Calculated properties

compound & symmetry & theory & mean atomic volume [A^3/atom] & measured \\
\hline
rutile hafnia & - & LDA & 12.1 & HfO2 (P21/c): volume 11.53 Å³/atom (diffraction) \\
ordered In$_{0.75}$Ga$_{0.25}$Sb & P-43m, no. 215 & PBEsol & 33.1 & - \\
scandium yttrium gallium nitride (Sc$_{8}$YGaN$_{10}$) & P2/m, no. 10 & PET-MAD-S 1.6 (machine-learned potential) & 11.5 & - \\
InGa$_{2}$SbAs$_{2}$ & C2, no. 5 & PBEsol & 26.5 & - \\
NiFe & R-3m & PBE & 11.3 & NiFe (P4/mmm): volume 11.49 Å³/atom (diffraction) \\
high-temperature clinoenstatite (MgSiO3) & C2/c & rigid-ion Morse (force field) & 11.0 & MgSiO3 (Pbca): volume 10.42 Å³/atom (diffraction) \\
beta-quartz silica & - & r2SCAN+D3(BJ) & 13.6 & volume 13.23 Å³/atom (diffraction) \\
SiSn & F-43m & r2SCAN & 27.4 & - \\
iron monoboride & Cmcm, no. 63 & PBE & 8.0 & FeB (Pnma): volume 8.23 Å³/atom (300 K, diffraction) \\
ordered Sn$_{0.05}$Ge$_{0.05}$Si$_{0.9}$ & Cm, no. 8 & GFN1-xTB (tight binding) & 22.5 & - \\
β-GaSe & P63/mmc & LDA & 23.6 & volume 24.13 Å³/atom (diffraction) \\
CsScBr$_{2}$Cl & P4/mmm, no. 123 & PBEsol & 29.2 & - \\
Sr$_{2}$SbVO$_{6}$ & Fm-3m, no. 225 & PET-OMat-S (machine-learned potential) & 13.0 & - \\
MgCd3ZnTe5 & R3m & PBEsol & 32.8 & - \\
silicon ditelluride & P-3m1, no. 164 & LDA & 26.8 & - \\
tantalum niobium tungsten silicide (TaNbW$_{2}$Si$_{8}$) & P-1, no. 2 & LDA & 13.7 & - \\
Rb2FBr & P4/mbm & SevenNet-0 (machine-learned potential) & 32.3 & - \\
ordered Zr$_{0.25}$Hf$_{0.75}$N & C2/m, no. 12 & PBEsol & 11.4 & - \\
HfCoSi & F-43m & PET-OMat-S (machine-learned potential) & 16.1 & - \\
β-gallium nitride & - & PBEsol & 11.4 & GaN (P63mc): volume 11.52 Å³/atom (diffraction) \\
Mg$_{2}$Y Laves phase & - & PET-MAD-S 1.6 (machine-learned potential) & 26.3 & volume 25.47 Å³/atom (diffraction) \\
Cs$_{2}$GeCS & P-6m2, no. 187 & PBEsol & 26.4 & - \\
CoAgAl & P3m1 & EAM (force field) & 14.9 & - \\
La4Mg3Zn & Im-3m & PBE & 30.0 & - \\
C49 titanium disilicide & - & PBEsol & 13.9 & TiSi2 (Fddd): volume 14.14 Å³/atom (diffraction) \\
Sc$_{2}$SnGeSb$_{2}$Te$_{8}$ & C222, no. 21 & PET-OMat-S (machine-learned potential) & 31.8 & - \\
C & Fd-3m & rev-vdW-DF2 & 5.7 & volume 5.67 Å³/atom (283 K, diffraction) \\
CsBSe$_{3}$ & P2$_{1}$/c, no. 14 & PBE & 30.9 & volume 28.56 Å³/atom (diffraction) \\
strontium copper oxide (SrCu$_{2}$O$_{3}$) & Pmmn, no. 59 & MACE-MPA-0 (machine-learned potential) & 13.7 & - \\
magnesium oxide & Fm-3m, no. 225 & PBEsol & 9.3 & volume 9.35 Å³/atom (300 K, diffraction) \\
KGeI3 & R3m & PET-OMAD-S (machine-learned potential) & 40.5 & - \\
Ca2InN & Cmcm & PBEsol & 21.3 & volume 22.16 Å³/atom (diffraction) \\